Calculated properties

With r²SCAN, we obtain for Ca3Ga2Ge4O14 (C2) a V/N of 12.2 Å^3/atom.
Calculations on FeCu$_{7}$Sr$_{16}$O$_{28}$ (P1) with HSE yield a V/N of 13.9 Å^3/atom.
With r²SCAN, we obtain for gamma-V$_{2}$Pb$_{3}$O$_{8}$ a V/N of 14.5 Å^3/atom. Measurements on it find a volume of 16.27 Å³/atom (diffraction).
With r²SCAN, we obtain for Ir$_{3}$Hf$_{5}$ (P6$_{3}$/mcm) a V/N of 18.8 Å^3/atom.
With r2SCAN+rVV10, we obtain for BaCs$_{2}$Cl$_{4}$ (I-42d) a V/N of 33.5 Å^3/atom.
Calculations on InNi$_{2}$Nd (Pmma) with r²SCAN yield a V/N of 18.6 Å^3/atom.
With GGA-PBEsol, we obtain for Ti5SiSb2 (I4/mcm) a V/N of 16.8 Å^3/atom.
With r²SCAN, we obtain for Hg$_{7}$Pd$_{2}$Cs$_{3}$ (I4/mmm) a V/N of 35.9 Å^3/atom.
With r2SCAN+rVV10, we obtain for α-SnF2 (C2/c) a V/N of 16.7 Å^3/atom. In the lab, it shows a volume of 17.76 Å³/atom (diffraction).
With r²SCAN, we obtain for ZnBa$_{2}$TeO$_{6}$ (Fm-3m) a V/N of 13.5 Å^3/atom.
Calculations on YSeCl (Pmmn) with r²SCAN yield a V/N of 29.8 Å^3/atom.
With r2SCAN+rVV10, we obtain for Pd$_{5}$Te$_{6}$ (C2/m) a V/N of 23.2 Å^3/atom.
Calculations on RuTiSi (Ima2) with r²SCAN yield a V/N of 14.1 Å^3/atom. When RuTiSi (Ima2) is measured, the volume is 14.16 Å³/atom (diffraction).
With r2SCAN+rVV10, we obtain for Ga$_{2}$InP$_{3}$ (Cc) a V/N of 21.7 Å^3/atom.
Calculations on CuZr$_{4}$Ge (I422) with r²SCAN yield a V/N of 19.6 Å^3/atom.
Calculations on TiCa$_{4}$N$_{4}$ (P-1) with r²SCAN yield a V/N of 15.7 Å^3/atom. Experimentally, it has a volume of 15.77 Å³/atom (diffraction).
Calculations on IrLu$_{7}$Gd$_{8}$O$_{24}$ (P-1) with r²SCAN yield a V/N of 13.5 Å^3/atom.
With r²SCAN, we obtain for MgAg$_{2}$SiSe$_{2}$S$_{2}$ (C2) a V/N of 23.3 Å^3/atom.
Calculations on Ca8CoMn8Si7O32 (Cm) with HSE yield a V/N of 12.7 Å^3/atom.
With HSE, we obtain for In$_{3}$ScS$_{6}$ (I4$_{1}$/amd) a V/N of 23.7 Å^3/atom.
Calculations on VMg$_{4}$Ca$_{7}$O$_{12}$ (P3m1) with PBE0 yield a V/N of 11.9 Å^3/atom.
Calculations on La2S3 (Pnma) with r²SCAN yield a V/N of 25.4 Å^3/atom. Experiment gives it a volume of 25.78 Å³/atom (diffraction).
Calculations on Nd4V5Si4O22 (P-1) with r2SCAN+U yield a V/N of 11.6 Å^3/atom. Experimentally, Nd4V5Si4O22 (C2/m) has a volume of 11.53 Å³/atom (293 K, diffraction).
Calculations on L12 AlPt$_{3}$ with r²SCAN yield a V/N of 14.7 Å^3/atom.
Calculations on WIn$_{7}$Se$_{20}$ (P1) with r2SCAN+rVV10 yield a V/N of 28.0 Å^3/atom.
Calculations on Sc7Al24SbN32 (Cmm2) with r2SCANh yield a V/N of 11.4 Å^3/atom.
Calculations on Sm3Co2Ge3 (Cmcm) with GGA-PBEsol yield a V/N of 19.3 Å^3/atom.
Calculations on Ga$_{2}$ZnLi$_{6}$ (R-3m) with r²SCAN yield a V/N of 15.0 Å^3/atom.
Calculations on PdSr$_{8}$Ba$_{23}$O$_{32}$ (Pmmm) (no spin) with r2SCAN0 yield a V/N of 19.8 Å^3/atom.
With revTPSS, we obtain for Al$_{8}$Cu$_{4}$Dy (I4/mmm) a V/N of 14.9 Å^3/atom.
With r²SCAN, we obtain for BaLa$_{2}$Te$_{5}$O$_{14}$ (C2/c) a V/N of 16.7 Å^3/atom.
With r²SCAN, we obtain for Sn$_{2}$Lu$_{2}$O$_{7}$ (Fd-3m) a V/N of 12.5 Å^3/atom.